Computed values

crystal  symmetry  functional  remark  result  measured
Zn3Ti2Zr3  Immm  r2SCAN  metallic, and in good metals electrons carry most of the heat  B/G 2.47; compressional wave velocity 5.15 km/s; sound velocity v_T (shear mode) 2.64 km/s; average sound velocity 2.95 km/s; characteristic Debye temperature Θ 334 K; κ_ph,min 0.84 W/mK  -
Ga2InY5  I4/mcm  r2SCAN  -  volume scaling exponent of the magnetic moment 0.74; bulk modulus 60.2 GPa  -
Rh4Mn3Zr  Im-3m  r2SCAN  -  formation energy -0.62 eV atom⁻¹  -
CuAu2Zn4  R-3m  r2SCAN  -  volume 15.8 Å³/atom  -
V2NaSbO8  C2/m  r2SCAN  -  size of the V NMR quadrupolar coupling C_Q 3.35 MHz; highest V NQR frequency 0.659 MHz; principal component of the electric field gradient at the antimony site -1.78 ×10²¹ V/m²; asymmetry parameter of the electric field gradient at Sb 0.91; size of the Sb NMR quadrupolar coupling C_Q 23.4 MHz; highest Sb NQR frequency 6.28 MHz  -
In2AgIr2La5  P4/mbm  r2SCAN  -  electronic density of states at the Fermi level N(E_F) 0.57 per eV per atom  -
Pb3Tl2Br8  C2/m  r2SCAN+rVV10  -  occupation n_4p per Br atom 5.4; occupied Br 4p band center relative to the valence band maximum -1.79 eV  -
V2P  Pnma  r2SCAN  -  vanadium 3d density of states at the Fermi energy per eV per vanadium atom 0.89; phosphorus 3p density of states at the Fermi energy per eV per phosphorus atom 0.064  -
TiZrCSb  P-6m2  r2SCAN  -  interband imaginary permittivity ε″ at 3 eV 12; interband imaginary permittivity ε″ at 5 eV 11  -
NiYBaSe3  Cmcm  r2SCAN+rVV10  -  principal component of the electric field gradient at the barium site 2.55 ×10²¹ V/m²; asymmetry parameter of the electric field gradient at Ba 0.42; size of the Ba NMR quadrupolar coupling C_Q 14.5 MHz; highest Ba NQR frequency 7.48 MHz; principal component of the electric field gradient at the yttrium site -1.53 ×10²¹ V/m²; asymmetry parameter of the electric field gradient at Y 0.99  -
WFe2Li4TeO12  P1  r2SCAN+U  -  absolute local spin moment on Fe including SOC 3.36 Bohr magnetons  -
Sr2Zn3Ga  Fmmm  r2SCAN  -  L* value 85; CIELAB a* -1; b* (CIELAB color) 22; C*_ab 22  -
MnLa4Se7  Cm  r2SCAN+rVV10  -  occupation n_5d per La atom 1.8; occupation n_4f per La atom 0.2; occupied La 4f band center relative to the valence band maximum -1.36 eV; occupation n_3d per Mn atom 5.3; occupied Mn 3d band center relative to the valence band maximum -2.72 eV; occupation n_4p per Se atom 4.7  -
AgGaAl2  R-3m  r2SCAN  -  occupation n_3p per Al atom 2.1; centroid of the occupied Al 3p PDOS (E_F = 0) -4.44 eV  -
Cr2V4C3S3  C2/c  r2SCAN  -  occupation n_3p per S atom 4.6; centroid of the occupied S 3p PDOS (E_F = 0) -5.15 eV  -
Pa2RhC2  I4/mmm  r2SCAN  -  L* value 76; CIELAB a* -4; b* (CIELAB color) 1; C*_ab 4  -
MoCl4  P-31m  r2SCAN+U+rVV10  -  first-neighbor distance r(Mo–Cl) 2.26 Å  -
Zn3(HPO4)(SeO3)2·H2O  P-1  r2SCAN  -  volume 11.6 Å³/atom  volume = 11.59 Å³/atom (293 K, diffraction)
PtY6As2Se3  C2/m  r2SCAN  -  average QTAIM atomic volume of Y 15.7 Å3; average QTAIM atomic volume of Pt 35.3 Å3; average QTAIM atomic volume of As 33.0 Å3; average QTAIM atomic volume of Se 32.7 Å3  -
Mn4CrMo  F-43m  r2SCAN  -  volume scaling exponent of the magnetic moment 1.46; bulk modulus 88.3 GPa  -
C4H6N6O  Cc  r2SCAN+rVV10  -  occupation n_2p per N atom 3.5; occupied N 2p band center relative to the valence band maximum -4.39 eV  -
H6O2KAlF6  Pa-3  r2SCAN  -  B_0 35 GPa  -
AlAg3La3  C2/m  r2SCAN  -  volume 27.1 Å³/atom  -
Pt3PdGe4  Pm  r2SCAN  -  principal component of the electric field gradient at the palladium site 2.75 ×10²¹ V/m²; asymmetry parameter of the electric field gradient at Pd 0.74; size of the Pd NMR quadrupolar coupling C_Q 43.9 MHz; highest Pd NQR frequency 12.1 MHz  -